Computed values

When Ag substituting for Cd (site 3 of 3) in Cd5Se3Te2 (I-4m2) (1 in 15) is calculated with DFT-HSE06, the theoretical widest gap near the Fermi level is 1.057 eV and the theoretical gap between filled and empty levels is 0.000 eV. Experiment gives CdSe0.6Te0.4 (hexagonal, P63mc) a band gap of 1.55 eV (film, optical absorption).

We ran DFT-r2SCAN on cubic Hf3ZrC4 (Pm-3m) and found that its density of states within about 0.4 eV of the Fermi level is 0.125 states/eV per atom.